HfTa4VC4 [P2/m], N substituting for C (next to 2 Hf, 3 Ta and 1 V), 1 in 16; DFT-PBEsol; DOS near E_F (about ±0.4 eV) 0.346 states/eV per atom
Mg2Sn2PAs3 [C2, No. 5], substitutional tellurium on the phosphorus site (TeP), substituted fraction x = 1/4; DFT-HSE06; computed widest band gap in the vicinity of the Fermi level 1.248 eV; computed HOMO-LUMO gap 0.000 eV
InAl3P2As2 [Cm, No. 8], substitutional antimony on the phosphorus site (SbP) (next to 3 Al and 1 In), substituted fraction x = 1/8; DFT (LDA) (remark: doubtful: it includes the strain energy of another functional's geometry); substitutional energy 0.92 eV
Gd2S3-type Y2O3 [Pnma]; DFT-HSE06; V/N 12.7 Å3/atom; vs experimental value: Y2O3 (Ia-3): volume 14.81 Å³/atom (diffraction)
Pt4SSe4Te3 [Pm, No. 6], two-dimensional crystal, thickness 1 layer; BEEF-vdW; enthalpy of formation -0.29 eV per atom
Ca3Ni2Ga3 [P-1, No. 2]; r²SCAN-L; DOS near E_F (about ±0.4 eV) 0.513 states/eV per atom
Mg2ZrNi9 [R-3m, No. 166]; DFT-r2SCAN (remark: doubtful); spin polarization near the Fermi level -30.46 %; largest local spin magnetic moment μ_spin 0.334 μB
PtOF2, Cl substituting for F (2-fold site) in a sheet, 1 in 16; N12-SX (remark: doubtful); ionisation energy 9.69 eV
Ta2CrS6 [C2/m, No. 12]; r²SCAN+D3(BJ); magnetic moment per atom 0.28 Bohr magnetons per atom
Ir2Zn2B [P4/mbm, No. 127], neutral zinc vacancy (VZn), relative to the pure elements, supercell of 40 atoms; DFT-PBEsol; formation energy 1.35 eV
Ga5NP4 [I-4, No. 82]; MACE-MPA-0+D3(BJ) (machine-learned potential); V/N 18.0 Å3/atom
Nb3V8Mo [P3m1, No. 156], substitutional titanium on the niobium site (Ti_Nb) (next to 4 Nb and 12 V), substituted fraction x = 1/9; MACE-MPA-0 (machine-learned potential); substitutional energy 0.39 eV
TiV2 [I4/mmm, No. 139], (110) slab, film 8.6 angstroms in thickness; BEEF-vdW; DOS near E_F (about ±0.2 eV) 1.612 states/eV per atom
Sc5Ni2Sn [Fmmm, No. 69], neutral nickel-on-tin antisite defect (NiSn), 32-atom host supercell; DFT-PBEsol; DOS near E_F (about ±0.4 eV) 1.185 states/eV per atom
LaTaN2O [Pmc2_1, No. 26]; DFT-HSE06; computed widest band gap in the vicinity of the Fermi level 1.973 eV; computed HOMO-LUMO gap 1.973 eV; vs experimental value: LaTaN2O (phase not stated): optical gap 2.0 eV (powder, diffuse reflectance onset)
Nb2Mo2S3Se5 [P3m1, No. 156], substitutional chromium on the niobium site (CrNb) (site 2 of 2), substituted fraction x = 1/6; r²SCAN+rVV10; DOS near E_F (about ±0.4 eV) 0.315 states/eV per atom; spin polarization near the Fermi level -23.70 %; total spin magnetic moment of the cell 2.007 μB; largest local spin magnetic moment μ_spin 2.426 μB
AgZn5Ga4 [R-3m, No. 166], neutral silver vacancy (VAg), 40-atom host supercell; DFT-r2SCAN; DOS near E_F (about ±0.4 eV) 0.268 states/eV per atom
Cs3MnO3 [P1, No. 1], substitutional rubidium on the cesium site (RbCs) (5-fold site), substituted fraction x = 1/12; DFT-HSE06; substitutional energy 0.01 eV
Nb5Mo4Cu [P4/mmm]; MACE-MPA-0 (machine-learned potential); lowest q = 0 optical phonon frequency ν_opt (minus sign if imaginary) 41.92 cm-1
Pd2Au5Zn [Pbam, No. 55], neutral palladium vacancy (VPd), relative to the pure elements, supercell of 32 atoms; DFT-r2SCAN; formation energy 1.14 eV
Sn2Ge3 [C2, No. 5], substitutional antimony on the tin site (SbSn) (next to 2 Ge and 2 Sn), substituted fraction x = 1/12; PET-OMAD-S (machine-learned potential); substitutional energy 0.27 eV
Ga2AlAs2Sb [Pm, No. 6], neutral arsenic vacancy (VAs) (site 4 of 4), 24-atom host supercell; PBEsol+D3 (remark: doubtful); total spin magnetic moment of the cell 0.027 μB; largest local spin magnetic moment μ_spin 0.002 μB
In3Ga2Te5 [C2/m], Hg substituting for Ga, 1 in 6; DFT-PBEsol; substitutional energy 0.11 eV
W3Ag [Pm-3m], neutral W vacancy, 32-atom cell; MS2; DOS near E_F (about ±0.4 eV) 0.641 states/eV per atom
ZrCd [P4/nmm, No. 129]; PET-OMAD-S (machine-learned potential); enthalpy of formation -0.15 eV per atom
VPd3Cu2 [P4/mmm, No. 123], (110) slab, film 11.6 angstroms in thickness; DFT-PBEsol; E_vac − E_F 4.88 eV
Y8FeGa2 [C2/m, No. 12]; DFT-PBEsol; lowest q = 0 optical phonon frequency ν_opt (minus sign if imaginary) 39.41 cm-1
Au2GeSb [Pmmn, No. 59], (100) slab, film 12.5 angstroms in thickness; r²SCAN+SOC; DOS near E_F (about ±0.2 eV) 0.422 states/eV per atom
RbLiWO4 [I-4, No. 82], (100) slab, film 14.4 angstroms in thickness; DFT-PBEsol; electron affinity 2.47 eV
PdCoSn4 [P4/mmm]; mBEEF; computed band-gap energy 0.00 eV
Ti5Se4 [I4/m], W substituting for Ti (7-fold site), 1 in 15; DFT-HSE06; substitutional energy 1.82 eV
Sc6As3PS2 [C2/m, No. 12]; rev-vdW-DF2; DOS near E_F (about ±0.4 eV) 0.314 states/eV per atom